Computed values

- wurtzite GaN (P63mc), +0.5% uniaxial strain along [11-20]: Stillinger-Weber (force field) volume 11.5 Å³/atom [experiment: unstrained GaN (P63mc): volume 11.52 Å³/atom (diffraction)]
- ordered Hf₀.₅Zr₀.₅O₂ (Pc), under biaxial strain of +0.5% in the (010) plane: DFT-r2SCAN energy relative to the unstrained cell 0.457 meV/atom, mean in-plane stress, positive in tension 1.263 GPa
- wurtzite AlN, under biaxial strain of +0.75% in the (0001) plane: DFT-PBE lattice constant a 3.152 Å, lattice constant c 4.995 Å, density 3.167 g/cm³, mean distance to the nearest neighbour 1.911 Å, shortest distance from Al to its first shell of neighbours 1.911 Å, longest distance from Al to its first shell of neighbours 1.916 Å [experiment: unstrained AlN (hexagonal, P63mc): density 3.255 g/cm³ (298 K); unstrained AlN (wurtzite, P63mc): a = 3.112 Å (300 K)]
- 4H-Ge (P6₃/mmc), under biaxial strain of -1.2% in the (0001) plane: PET-OMat-S (machine-learned potential) energy relative to the unstrained cell 3.109 meV/atom, mean in-plane stress, positive in tension -1.776 GPa
- zincblende GaP (F4̄3m): LAK (remark: without LO-TO splitting) highest zone-center phonon 348 cm-1 [experiment: highest zone-centre phonon 367 cm⁻¹ (zinc blende, Raman spectroscopy)]
- PbPtSTe (R3m): MACE-MPA-0 (machine-learned potential) lowest optical phonon at the zone centre (negative if imaginary) 19.01 cm⁻¹
- PtFeSr (Imma): DFT-PBEsol formation energy -0.25 eV/atom
- Ti₂AgYO₆ (I4̄2m): DFT (LDA) hole mass (harmonic mean over directions) 1.774 m_e
- ordered Zn₀.₂₅Cd₀.₇₅S (Pm), P1 chemical order, 42% hetero-pairs: DFT-r2SCAN volume 23.9 Å³/atom
- Ag₂Lu (I4/mmm): PET-OMAD-S (machine-learned potential) (remark: without LO-TO splitting) highest zone-center phonon 137 cm-1
- AlSc₅N₆ (C2/m): PET-OMat-S (machine-learned potential) shear modulus (Hill average) 144.4 GPa, Young's modulus (Hill average) 348.6 GPa, Poisson's ratio (Hill average) 0.207, longitudinal speed of sound in a polycrystal 9.647 km/s, transverse speed of sound in a polycrystal 5.863 km/s, elastic Debye temperature 865.5 K
- MoTaN₂ (R3̄m): DFT-r2SCAN density of states within about 0.2 eV of the Fermi level 0.645 states/eV per atom, mean Fermi velocity 5.503 10⁵ m/s
- NiPt2 (Fm-3m): MACE-MPA-0 (machine-learned potential) volume 16.0 Å³/atom
- SnTe (Pnma): rev-vdW-DF2 volume 32.1 Å³/atom [experiment: SnTe (Fm-3m): volume 31.11 Å³/atom (diffraction)]
- TlCsBr₃ (Pm3̄m), using the CsTlCl₃ cell parameters: PBE+D3(BJ) theoretical band gap 0.00 eV
- ordered W₀.₅Mo₀.₅ (Cmmm): DFT-PBE formation energy -0.01 eV/atom
- Cu2Sb-type Mn₂Sb, under biaxial strain of -1.6% in the (001) plane: DFT-PBE density of states within about 0.4 eV of the Fermi level 0.831 states/eV per atom, largest spin moment on one atom 3.203 μB, energy relative to the unstrained cell 4.519 meV/atom, mean in-plane stress, positive in tension -2.970 GPa [experiment: unstrained Mn2Sb (P4/nmm): ordered moment 2.13 μB (single crystal, for Mn, single-crystal neutron diffraction extrapolated to 0 K)]
- Al₂W₂BC (Amm2): DFT-PBEsol lattice constant a 2.955 Å, lattice constant b 3.342 Å, lattice constant c 13.79 Å, density 10.84 g/cm³, mean distance to the nearest neighbour 2.129 Å
- PtAu (R-3m): DFT (LDA) formation energy 0.03 eV/atom
- Al₂GaAsSb₂ (P3m1), (112̄0) in-plane biaxial strain of +2%, no out-of-plane cell relaxation: PET-MAD-S 1.6 (machine-learned potential) energy relative to the unstrained cell 8.620 meV/atom, mean in-plane stress, positive in tension 2.486 GPa
- cubic TiS2 (Fd-3m), +2.25% biaxial strain in the (001) plane: DFT-PBE lowest optical phonon at the zone centre (negative if imaginary) -108.6 cm⁻¹
- Al₂Ga₃InN₆ (Cm), uniaxial [010] strain of -1%: PET-OMAD-S+D3(BJ) (machine-learned potential) volume 11.4 Å³/atom
- Ga₂Fe₄NbTa (R3̄m): MACE-MPA-0 (machine-learned potential) formation energy -0.25 eV/atom
- Pt₂PdCo₃ (P3m1): DFT-PBE magnetic moment 1.06 μB/atom